crystal  symmetry  system  method  remark  result  observed
B2 MnPd  Pm-3m  -  HSE06  not the ground state  atomic volume 15.6 Å³ per atom  volume = 15.63 Å³/atom (diffraction)
Ti3MoPb2  Cmmm  -  HSE06  -  density of states N(E) averaged over approximately EF ± 0.2 eV 0.634 states/eV per atom; polycrystalline shear modulus in the Voigt-Reuss-Hill approximation 46.59 GPa; Hill-averaged Young's modulus 125.0 GPa; Poisson's ratio from the Hill-averaged bulk and shear moduli 0.342; polycrystalline longitudinal sound velocity 4.430 km s⁻¹; vt (polycrystal) 2.170 km s⁻¹  -
YCu2GeP  I4mm  -  HSE06  -  density of states N(E) averaged over approximately EF ± 0.2 eV 0.385 states/eV per atom  -
LaNi2Ga  P63/mmc, hexagonal  -  TM  -  density of states N(E) averaged over approximately EF ± 0.2 eV 0.782 states/eV per atom  -
TaPt2Pd  Pmmn  -  HSE06  -  theoretical energy band gap 0.00 eV  -
VW3Se8  Pmm2, orthorhombic  -  GFN1-xTB (tight binding)  -  atomic volume 18.0 Å³ per atom  -
copper antimony disulphide  R3m, rhombohedral  -  LDA  -  average electron effective mass 0.68 mₑ  -
WAs  Pnma, orthorhombic  -  r2SCAN+rVV10  -  atomic volume 16.3 Å³ per atom  -
Sn7S2Se2Te3  R-3m, rhombohedral  -2.4% (0001) biaxial strain  PET-OMat-S (machine-learned potential)  -  atomic volume 28.5 Å³ per atom  -
Cu5Ir  Amm2, orthorhombic  -  PBEsol  -  theoretical energy band gap 0.00 eV  -
Au3AgSn3  Cm, monoclinic  -0.5% (100) biaxial strain  r2SCAN  -  lattice parameter a 13.32 Å; lattice parameter b 4.343 Å; c 5.568 Å; ρ 11.31 g/cm^3; mean nearest-neighbor separation 2.781 Å; shortest Sn–X distance (X in the first shell) 2.717 Å  -
laitakarite (Bi4Se3)  R-3m, rhombohedral  -1.2% axial strain in the [0001] direction  r2SCAN+D3(BJ)  -  atomic volume 30.5 Å³ per atom  unstrained Bi4Se3 (R-3m): volume = 30.08 Å³/atom (diffraction)